Simulation summary

Sr2CrNbO6 (strontium chromium niobium oxide) (C2/m), AFM, alternating (010) planes by HSE06 => calculated band gap 3.17 eV [expt.: Sr2CrNbO6 (Fm-3m): band gap = 2.36 eV (diffuse reflectance)]
CoCuIn intermetallic (I4mm) by HSE06 => calculated band gap 0.00 eV
In2Ti2O7 (indium titanium oxide) (C2/m), (001)-plane biaxial strain: -2% by B1WC => calculated band gap 4.70 eV
YSc2Al2N5 (yttrium scandium aluminum nitride) (R3m), (0001)-plane biaxial strain: -3% by HSE06 => calculated band gap 1.04 eV
CaPdS2O (Cmcm) by r²SCAN => calculated band gap 0.00 eV
C4H10Cl2N6O4Zn (P2_1/c), pressure: 8 GPa by DD-RSH-CAM => calculated band gap 8.10 eV
BaSnO2Br2 (P4mm), in the unit cell of PbSnO2Br2 by SCAN => calculated band gap 0.00 eV
Sr2LuInTe4 (strontium lutetium indium telluride) (P2/m), pressure: 2 GPa by HSE06 (remark: doubtful: the gap is so narrow that the bands may be crossed or inverted) => calculated band gap 0.13 eV